Computed values

Calculations on rhombohedral Sn4As3 (space group #166) with r2SCANh yield an atomic volume of 25.6 Å³ per atom. Measurements on it find a volume of 24.76 Å³/atom (diffraction).

Calculations on perovskite KCuF3 (space group #140) with revPBE (remark: without LO-TO splitting) yield a maximum zone-center phonon frequency (no LO-TO splitting) of 464 1/cm.

Calculations on MnPS3 (space group C2/m) with MS2 yield a lattice constant a of 6.041 angstrom, a unit-cell edge length b of 10.467 angstrom, a lattice parameter c of 7.182 angstrom and a β angle of 106.01 deg. When MnPS3 (C2/m) is measured, a = 6.077, b = 10.524, c = 6.796 Å (on the paper's own axes).

With RPBE, we obtain for alpha-MnAs (space group #194) an E_f of -0.22 eV/atom. When it is measured, the formation enthalpy is -57.7 kJ/mol (NiAs type, 298 K).

Calculations on cubic Eu3S4 (space group #220) with LAK yield an atomic volume of 23.6 Å³ per atom. In experiments on it, the volume is 20.52 Å³/atom (diffraction).

Calculations on dhcp La (space group P63/mmc) with optB86b-vdW yield a bulk modulus K of 27 GPa. Measurements on La (P63/mmc) find a bulk modulus of 24.3 GPa (dhcp).

With r2SCAN+U+rVV10 with independent particles and G0W0's gap, at 589 nm, we obtain for CdCl2-type NiCl2 (space group #166) (on the r2SCAN+U+rVV10 structure) a refractive index n of 1.96 and an optical birefringence of 0.0761.

Calculations on monoclinic CsBiGeS4 (space group #14) with r2SCANh yield an E_f of -0.78 eV/atom.

Calculations on Ni2MnIn (space group Fm-3m) with vdW-DF3-opt2 yield a spin magnetic moment μ_S on the nickel atom of 0.33 Bohr magnetons and a spin magnetic moment μ_S on the manganese atom of 3.45 Bohr magnetons. In experiments on Ni2MnIn (Fm-3m), the ordered moment is 0.2 μB (for Ni, 50 K, neutron powder diffraction) and the ordered moment is 3.7 μB (for Mn, 15 K, XMCD).

With hybrid DFT (HSE06), we obtain for rock-salt CoO (space group Fm-3m) (on the r2SCAN+U structure) (remark: on the structure from r²SCAN+U, of the electrons alone, at long wavelengths) a refractive index n of 2.22 and an optical birefringence of 0.0120. Measurements on it find a refractive index of 2.33 (B1, at 589 nm).

With SCAN, we obtain for monoclinic Ba6SbB3S12 (space group #14) a lattice constant a of 12.951 angstrom, a unit-cell edge length b of 21.226 angstrom, a lattice parameter c of 8.469 angstrom and a β angle of 101.84 deg.

With HSE06+D3, we obtain for zinc-blende ZnS a highest vibrational frequency at Γ including longitudinal-transverse optical splitting of 359 1/cm and a Γ-point LO phonon wavenumber of 359 1/cm. Measurements on ZnS (F-43m) find a zone-centre LO phonon of 352 cm⁻¹ (β).

Calculations on CdCl2-type CoCl2 with revPBE+D3 (remark: D3 may have made this false) yield a spin magnetic moment μ_S on the cobalt atom of 2.51 Bohr magnetons. In experiments on it, the ordered moment is 3 μB (rhombohedral, for Co, neutron diffraction).

Calculations on orthorhombic Sr4V2O4(Se2O5)(SeO3)4 (space group #43) with RPBE (remark: it relaxed far from the starting structure) yield an atomic volume of 17.6 Å³ per atom. In experiments on it, the volume is 14.90 Å³/atom (296 K, diffraction).

With HSE06 with spin-orbit coupling, we obtain for tetragonal Sr3Cu2Sc2O5S2 (space group #139) (on the r2SCAN structure) a calculated energy gap of 3.09 eV. In experiments on Sr3Cu2Sc2O5S2 (I4/mmm), the optical gap is 3.1 eV (at an unstated temperature).

With AM05, we obtain for L12-ordered CoPt3 an atomic volume of 14.0 Å³ per atom. In experiments on it, the volume is 14.06 Å³/atom (diffraction).